First-principles data

## Ga7P5Sb2 (R3m), +1.5% biaxial strain in the (10-10) plane
OFR2 results
volume: 23 Å³ per atom

## CaGeO3 wollastonite (P-1), +2.4% biaxial strain in the (001) plane
rigid-ion Morse (force field) results
volume: 15 Å³ per atom
measured: unstrained CaGeO3 (P-1): volume 14.31 Å³/atom (diffraction)

## Y$_{3}$Cu$_{2}$Pd$_{2}$Ga$_{4}$ intermetallic (Cm, monoclinic), (001) plane strained biaxially by +4.5%
DFT (PBEsol) results
volume: 19 Å³ per atom

## Mo$_{4}$Ag$_{3}$ intermetallic (Fmmm, orthorhombic)
MACE-MPA-0 (machine-learned potential) results
volume: 17 Å³ per atom

## Cs$_{2}$KCrBrCl$_{5}$ (I4mm, tetragonal)
BEEF-vdW results
volume: 34 Å³ per atom

## Ni$_{3}$AlGa$_{2}$ intermetallic (P4/mmm, tetragonal), at a pressure of 2.5 GPa
PET-OMat-S (machine-learned potential) results
volume: 12 Å³ per atom

## gold germanide Au$_{5}$Ge (R32, rhombohedral)
MACE-MPA-0 (machine-learned potential) results
volume: 18 Å³ per atom

## barium iron nickel phosphide Ba$_{2}$FeNi$_{3}$P$_{8}$ (P$\bar{4}$m2, tetragonal)
SevenNet-l3i5 (machine-learned potential) results
volume: 18 Å³ per atom

## MgSnPSb (I212121)
PET-OMat-S (machine-learned potential) results
volume: 30 Å³ per atom

## yttrium uranium oxide YUO$_{4}$ (P4/mmm, tetragonal)
rVV10+U results
volume: 13 Å³ per atom

## tantalum sulfide TaS$_{2}$ (Fmm2, orthorhombic), Cmm2 symmetry before relaxation
LDA+SOC results
volume: 18 Å³ per atom
measured: TaS2 (P63/mmc): volume 19.18 Å³/atom (diffraction)

## barium aluminum tantalum oxide Ba$_{2}$AlTaO$_{6}$ (Fm$\bar{3}$m, cubic)
DFT (r2SCAN) results
volume: 13 Å³ per atom